With GGA-PBE, we obtain for FeVSi₂ (P2₁) a calculated electronic band gap of 0.00 eV.
With r2SCAN meta-GGA, we obtain for a La_K center in KHg₂ (Imma) (substituted fraction x = 1/8) an a-axis length of 5.270 Å, a lattice parameter b of 7.980 Å, a c lattice constant of 8.661 Å, an average nearest-neighbor distance at the 16-coordinate dopant site of 3.755 Å and a relative change in mean atomic volume of -3.671 %.
Calculations on a (010) slab of TaNbWC₃ (Imm2) (8.9 Å thick layer) with WC yield a near-Fermi-level density of states (DOS, window half-width ≈ 0.2 eV) of 0.612 states/eV per atom.
Calculations on a neutral Va_Ge center (next to 6 Fe and 3 Hf) in HfFeGe (P31m) (27 atoms/cell) with GGA-PBEsol yield a near-Fermi-level density of states (DOS, window half-width ≈ 0.4 eV) of 0.714 states/eV per atom, a near-E_F spin polarization of -15.54 %, a total magnetic moment per cell of 3.268 μB and a maximum local spin moment of 1.168 μB.
Calculations on a 2D sheet of HfSnS₄ (P2/m) (1-layer-thick film) with HSE06 hybrid DFT yield an ionization energy of 7.19 eV.
With DFT-LDA, we obtain for a neutral Va_N center in ScInAl₂N₄ (I4̄) (supercell size: 32 atoms, reference: pure elements) (remark: doubtful: it includes the strain energy of another functional's geometry) a formation energy E_f of 4.28 eV.
With GGA-PBE, we obtain for a (110) slab of CoCu₃ (Fm3̄m) (8.1 Å thick layer) a calculated electronic band gap of 0.00 eV.
Calculations on a (010) slab of Ta₂AsP (Imm2) (6.7 Å thick layer) with r2SCAN meta-GGA yield a WF of 4.82 eV.
Calculations on a (001) thin film of indium metal (In) (approx. thickness 13 Å, W instead of the outermost In) with GGA-PBE yield a ⟨d_NN⟩ of 2.791 Å, a vertical distance between the top and bottom atoms of 9.986 Å and a d_NN between a substituted site and the rest of the film of 2.695 Å.
Calculations on a (112̄0) slab of Hg₅SSe₄ (R3m) (4.3 Å thick layer) with r2SCAN meta-GGA yield an ionization energy of 5.54 eV.
Calculations on a 2D sheet of MgCdCl₄ (P2/c) (1-layer-thick film) with PBE0@PBE yield a CBM depth below vacuum of 2.84 eV.
Calculations on magnesium silicon nitride (MgSiN₂) (P3m1) with PBE0@PBE yield a calculated smallest direct gap of 3.558 eV. Experimentally, MgSiN2 (Pna21) has a smallest direct gap of 6.35 eV (film, optical transmittance).